Q: What does a learned potential, at 300 K with vibrations, on a structure that the potential relaxed and DFT didn't give for dysprosium metaborate (P1, triclinic)?
A: The finite-temperature volume V at 300 K (MLIP, vibrations included) is 11.30 A^3/atom.

Task: estimate the a learned potential, at 300 K with vibrations, on a structure that the potential relaxed and DFT didn't result for Cu3Au-type Zr3In.
Answer: finite-temperature volume V at 300 K (MLIP, vibrations included) 21.99 A^3/atom
Measurements on Zr3In (Pm-3m) find a volume of 22.18 Å³/atom (diffraction).

Task: estimate the a learned potential, at 300 K with vibrations, on a structure that the potential relaxed and DFT didn't result for Mg2SeS (R-3m).
Answer: finite-temperature volume V at 300 K (MLIP, vibrations included) 18.95 A^3/atom